r2SCAN+rVV10 run on AlAuS₂ [P3₂21] finished: crystallographic density Dx = 5.83 g/cc, energy above the convex hull of competing phases = 82 meV per atom, cohesive energy (E_coh) = 4.19 eV atom⁻¹
r²SCAN run on TaBiSr₂O₆ [I4/m] finished: crystallographic density Dx = 7.42 g/cc, energy above the convex hull of competing phases = 67 meV per atom, cohesive energy (E_coh) = 5.82 eV atom⁻¹
r²SCAN run on NdRh2Si2 [I4/mmm] finished: shear modulus of elasticity = 92.1 GPa, modulus of elasticity = 230 GPa
r2SCAN+rVV10 run on ThTl₃F₇ [Cmcm] finished: crystallographic density Dx = 8.51 g/cc, energy above the convex hull of competing phases = -9 meV per atom, cohesive energy (E_coh) = 4.89 eV atom⁻¹
vdW-DF3-opt2 run on CaCl₂ [P-3m1] finished: theoretical minimum vertical gap of the isolated monolayer minus its band gap = 0.26 eV, monolayer ionization potential = 8.37 eV, vacuum level offset ΔE_vac between the two sides of an isolated layer = 0.00 eV, theoretical band gap shift of the free-standing single layer relative to the bulk = 0.66 eV, net sheet magnetisation of a free-standing layer = 0 μB per nm²
r²SCAN run on U2Os2C [Pmmm] finished: K0 = 191 GPa
r²SCAN run on Li4ZnIrO6 [Cm] finished: E_form = -1.6 eV atom⁻¹
r²SCAN run on Fe₂Ta₃Si₃ [Cmcm] (remark: the magnetic order is undecided) finished: net magnetic moment μ = 0.0 μB/atom
r2SCAN+U run on Ni₂Cs₅Cl₉ [C2/m] finished: theoretical min. direct gap = 3.02 eV
HSE06 run on SnBi₂Te₄ [R-3m] finished: theoretical band gap Eg = 0.9 eV
r²SCAN run on Sc5NiBi3 [P63/mcm] finished: E_form = -0.6 eV atom⁻¹
r2SCAN+rVV10 run on IrTeBr [C2/m] finished: crystallographic density Dx = 8.73 g/cc, energy above the convex hull of competing phases = 41 meV per atom, cohesive energy (E_coh) = 4.16 eV atom⁻¹
HSE06 run on NbRhO₄ [Cmmm] finished: theoretical min. direct gap = 0.77 eV
GGA-PBE run on PNF₂ [Cmc2₁] finished: crystallographic density Dx = 1.88 g/cc, energy above the convex hull of competing phases = -97 meV per atom, cohesive energy (E_coh) = 4.52 eV atom⁻¹; vs experiment: PNF2 (monoclinic, P21/c): density = 2.22 g/cm³ (single crystal, directly measured, not X-ray)
r2SCAN+U run on NiCdF₅ [C2/c] finished: V/N = 13 Å³ per atom
GGA-PBE run on In₂Zr [I4₁/amd], non-spin-polarized finished: E_form = -0.3 eV atom⁻¹; vs experiment: In2Zr (I41/amd): formation enthalpy = -114.6 kJ/mol, or -0.3959 eV/atom (298 K, drop solution calorimetry in liquid aluminium)